SrCa3F8 in Pm-3m, +3% uniaxial strain along [111]; GGA-PBEsol; theoretical minimum direct band gap 6.935 eV
Zn4SeTe3 in Pm; DFT-LDA; theoretical minimum direct band gap 0.687 eV
InBN2 in P3m1, on the lattice of GaBN2; SCAN; theoretical minimum direct band gap 1.881 eV
alpha-quartz SiO2 in P3221; DFT-LDA; theoretical minimum direct band gap 7.309 eV; vs measured: SiO2 (P42/mnm): optical gap = 8.75 eV (single crystal, 290 K, optical absorption threshold)